Computed values

- Ag3AsSe3 (R3c), -0.75% biaxial strain in the (0001) plane: PET-MAD-S 1.6 (machine-learned potential) cell volume per atom 24 Å³/atom; vs experiment: unstrained Ag3AsSe3 (R3c): volume = 23.06 Å³/atom (diffraction)
- GaBN<sub>2</sub> (No. 39), under an applied pressure of 4 GPa: rev-vdW-DF2 cell volume per atom 10 Å³/atom